CsCl-type TmCd (Pm-3m) by PBE0 -> unit-cell parameter a 3.686 angstrom; vs experiment: a = 3.645 Å (diffraction)
calcite-type iron(III) borate by optB88-vdW -> unit-cell parameter a 4.650 angstrom, cell parameter along the c axis 14.483 angstrom; vs experiment: a = 4.626, c = 14.496 Å (calcite structure)